Simulation summary

r2SCAN+U gives FeIn(AsO4)2 (I-4m2) an antiferromagnetic-to-paramagnetic transition temperature of 47 K, a MFA critical temperature T_c of 80 K, a Curie–Weiss temperature of -78 K, a magnon bandwidth W of 8.6 meV, a maximum magnon velocity of 5.9 km/s and a lowest spin-wave speed c_min of 1.3 km/s. r2SCAN predicts that Fr4CuSi2O7 (P-1) has an antiferromagnetic-to-paramagnetic transition temperature of 1.1 K, a MFA critical temperature T_c of 2.0 K, a Curie–Weiss temperature of -2.2 K, a magnon bandwidth W of 1.2 meV, a maximum magnon velocity of 1.2 km/s and a lowest spin-wave speed c_min of 0.20 km/s. r2SCAN predicts that MnGa₂TeS₃ (P1) has an antiferromagnetic-to-paramagnetic transition temperature of 21 K, a MFA critical temperature T_c of 28 K, a Curie–Weiss temperature of -42 K, a magnon bandwidth W of 3.6 meV, a maximum magnon velocity of 2.8 km/s and a lowest spin-wave speed c_min of 1.0 km/s. r2SCAN+U predicts that SrV₃O₇ (Pmmn) has an antiferromagnetic-to-paramagnetic transition temperature of 12 K, a MFA critical temperature T_c of 46 K, a Curie–Weiss temperature of 6.8 K, a magnon bandwidth W of 45 meV and a maximum magnon velocity of 4.9 km/s. Experiment gives SrV3O7 (Pnma) a Néel temperature of 35 K.